PBEsol+U run on NiO [R-3m, rhombohedral] finished: maximum site-projected spin moment = 1.625 μB [measured: ordered moment = 1.8 μB (NaCl type, rhombohedrally distorted, for Ni)]
DFT (PBEsol) run on HfO₂ [P3₂21, trigonal] (remark: doubtful) finished: density ρ = 4.802 g/cc [measured: HfO2 (phase not stated): density = 10.108 g/cm³ (X-ray diffraction)]
LDA (VWN) run on TbH₂ [Fm-3m, cubic], biaxially strained by -2.25% in the (111) plane, cell otherwise fixed (remark: not the ground state) finished: average Fermi velocity = 0.487 10⁵ m/s, electron spin polarization in an energy window around E_F = -93.80 %, maximum site-projected spin moment = 5.892 μB [measured: unstrained TbH2 (Fm-3m): ordered moment = 7.6 μB (for Tb, 4.6 K, neutron diffraction)]
MACE-MPA-0 (machine-learned potential) run on ordered GaP₀.₂₅As₀.₇₅ [Pmm2, orthorhombic] finished: V/N = 22.9 Å³ per atom